Simulation summary

alpha-Si$_3$N$_4$ (under +2.25% shear between [0001] and [11-20]) was studied in CAM-B3LYP, where its computed direct band gap equals 9.525 eV. Experiment gives unstrained Si3N4 (P31c) an optical gap of 5.6 eV (powder, diffuse reflectance edge).

BaSrCa2Li (space group P4/mmm) (on the lattice of BaSrCa2Cu) was studied in HSE12, where its D(E) averaged from about 0.2 eV below to about 0.2 eV above E$_F$ equals 0.958 states/eV per atom.